First-principles data

At the r2SCAN+rVV10 level, Th2GaAs in I4_1/amd, No. 141 shows a bulk modulus of 93 GPa.
According to r2SCAN, Zn2AuInO4 in R3m has a bulk modulus of 145 GPa.
At the r2SCAN+U level, FeSc2AlO6 in P31m shows a bulk modulus of 193 GPa.
At the r2SCAN level, ZnTiN2 in Pmc2_1, No. 26 shows a bulk modulus of 172 GPa.
According to r2SCAN+U, Ag2NiCl6 in C2/m has a bulk modulus of 14 GPa.
According to r2SCAN, CaMg2N2 in P-3m1, No. 164 has a bulk modulus of 111 GPa.
At the r2SCAN level, Fe3Rh4Sn in Im-3m, No. 229 shows a bulk modulus of 207 GPa.
At the r2SCAN level, LaYH4 in R-3m, No. 166 shows a bulk modulus of 73 GPa.
At the r2SCAN+U+rVV10 level, CsRbCu4F12 in C2, No. 5 shows a bulk modulus of 62 GPa.
According to r2SCAN, Ba3Zn3Sc2S9 in C2/c, No. 15 (spin polarisation off) has a bulk modulus of 45 GPa.
According to r2SCAN+rVV10, Mg2HgCdTe4 in R3m, No. 160 has a bulk modulus of 41 GPa.
According to r2SCAN, Ni4Pd11ZnSe2 in P4/mmm, No. 123 has a bulk modulus of 149 GPa.
At the PBEsol level, ZrNb2Fe4Si in R3m, No. 160 shows a bulk modulus of 204 GPa.
At the r2SCAN level, NbFe2 in Fd-3m, No. 227 shows a bulk modulus of 178 GPa.
At the r2SCAN+rVV10 level, ZnSnSb2 in P-4m2, No. 115 shows a bulk modulus of 50 GPa. As measured, ZnSnSb2 (I-42d) has a bulk modulus of 52.6 GPa (polycrystal, from pulse-echo speeds of sound extrapolated to zero porosity).
At the r2SCAN level, Cu2InGaSe4 in I-4, No. 82 shows a bulk modulus of 65 GPa.
According to r2SCAN, BaSrNi2O4 in I4/mmm has a bulk modulus of 113 GPa.
At the r2SCAN+U+rVV10 level, Cr2Ge3O10 in Cm shows a bulk modulus of 259 GPa.
According to r2SCAN, InPaO4 in P2/c, No. 13 has a bulk modulus of 129 GPa.
According to r2SCAN, Ti3MoFe8 in R3m, No. 160 has a bulk modulus of 158 GPa.
According to r2SCAN, TaFeB in P-62m, No. 189 has a bulk modulus of 264 GPa.
According to r2SCAN, Ti2WB2C2 in P-6m2, No. 187 has a bulk modulus of 290 GPa.
According to r2SCAN, Co2NiB2 in C2/m, No. 12 has a bulk modulus of 264 GPa.
According to r2SCAN, LiReO4 in F-43m, No. 216 has a bulk modulus of 23 GPa.
At the r2SCAN level, Sr2MnN3 in Cmcm shows a bulk modulus of 97 GPa.
According to r2SCAN, CoAl2 in Fddd, No. 70 has a bulk modulus of 133 GPa.
According to LDA, PdIn in Pm-3m, No. 221 has a bulk modulus of 152 GPa.
According to r2SCAN+rVV10, CuFe2Au2F14 in P-1 has a bulk modulus of 22 GPa.
According to r2SCAN, Lu2Ta5V3Fe20 in I-4m2, No. 119 has a bulk modulus of 154 GPa.
At the PBEsol level, Co2Rh4Be3Al2 in I4/mmm, No. 139 shows a bulk modulus of 210 GPa.
According to r2SCAN, MnZr2S4 in Fd-3m, No. 227 has a bulk modulus of 86 GPa.
At the r2SCAN level, MgCuAs in Pnma, No. 62 shows a bulk modulus of 87 GPa.